ScPt2Al (No. 62) was studied in r2SCAN, where its mean atomic volume equals 16.8 Å^3/atom. SiS2 (F222) was studied in r2SCANh, where its mean atomic volume equals 26.2 Å^3/atom. In experiments on SiS2 (I-42d), the volume is 21.34 Å³/atom (diffraction). Within r2SCAN+rVV10, GdAc2O4Br (No. 123) is found to have a mean atomic volume of 20.0 Å^3/atom. Within r2SCAN+rVV10, GaGeTe (R-3m) is found to have a mean atomic volume of 27.7 Å^3/atom. Within r2SCAN+rVV10, Zr2Te3I (No. 10) is found to have a mean atomic volume of 31.3 Å^3/atom. Within r2SCAN+rVV10, Rb2CuTaSe4 (No. 70) is found to have a mean atomic volume of 30.3 Å^3/atom. Experimentally, it has a volume of 31.01 Å³/atom (diffraction). Rb2ZnSnTe4 (No. 70) was studied in r2SCAN+rVV10, where its mean atomic volume equals 39.8 Å^3/atom. Within r2SCAN+rVV10, TlFe4S4 (I4/mmm) is found to have a mean atomic volume of 18.5 Å^3/atom. Within r2SCAN, Cs4MoO4(O2) (No. 5) is found to have a mean atomic volume of 25.6 Å^3/atom. Within PBEsol, Ca2Pd4GeSb (No. 31) is found to have a mean atomic volume of 19.3 Å^3/atom. Within r2SCAN+rVV10, Mn4CrS5 (No. 82) is found to have a mean atomic volume of 20.6 Å^3/atom. Within r2SCAN, Tl3VO4 (R3m) is found to have a mean atomic volume of 19.7 Å^3/atom. Within r2SCAN+rVV10, PtTh2Cl2 (P-3m1) is found to have a mean atomic volume of 28.5 Å^3/atom. Within r2SCAN+U, FeTiF6 (P-1) is found to have a mean atomic volume of 13.5 Å^3/atom. Mo5Si3C Nowotny phase was studied in r2SCAN, where its mean atomic volume equals 13.3 Å^3/atom. GdGa (No. 63) was studied in r2SCAN, where its mean atomic volume equals 24.4 Å^3/atom. Within r2SCAN, NbSeBr (No. 2) is found to have a mean atomic volume of 25.5 Å^3/atom. Within PBE, GdTiGe (I4/mmm) is found to have a mean atomic volume of 21.6 Å^3/atom. As measured, it has a volume of 21.17 Å³/atom (diffraction). Ti7F27 (No. 1) was studied in r2SCAN+U, where its mean atomic volume equals 16.3 Å^3/atom. KB2O3F (P3) was studied in r2SCAN, where its mean atomic volume equals 11.6 Å^3/atom. RbSnF3 (No. 160) was studied in rev-vdW-DF2, where its mean atomic volume equals 21.0 Å^3/atom. Measurements on RbSnF3 (P21/c) find a volume of 20.64 Å³/atom (296 K, diffraction). Within PBE, Li3FeO4 (No. 31) is found to have a mean atomic volume of 10.7 Å^3/atom. permingeatite (Cu3SbSe4) was studied in r2SCAN, where its mean atomic volume equals 22.6 Å^3/atom. Experimentally, Cu3SbSe4 (I-42m) has a volume of 22.59 Å³/atom (diffraction). KCuH2 (No. 140) was studied in r2SCAN+rVV10, where its mean atomic volume equals 15.1 Å^3/atom. Within r2SCAN, V2O5 (I213) (no spin) is found to have a mean atomic volume of 19.6 Å^3/atom. As measured, V2O5 (Pmmn) has a volume of 12.91 Å³/atom (diffraction). Within r2SCAN+U, SrLaMnO4 (No. 63) is found to have a mean atomic volume of 13.5 Å^3/atom. Within r2SCAN, TlLa2CuSe4 (No. 63) is found to have a mean atomic volume of 28.9 Å^3/atom. Co5NiPt2 (P4/mmm) was studied in r2SCAN, where its mean atomic volume equals 12.1 Å^3/atom. Within r2SCAN, TlMnSe2 (No. 194) is found to have a mean atomic volume of 23.9 Å^3/atom. Li3Lu3Te2O12 (No. 146) was studied in HSE06, where its mean atomic volume equals 11.7 Å^3/atom. Mg3Ag2 (No. 213) was studied in r2SCAN, where its mean atomic volume equals 19.4 Å^3/atom. Within r2SCAN+U+rVV10, VSBr3 (No. 35) is found to have a mean atomic volume of 27.3 Å^3/atom.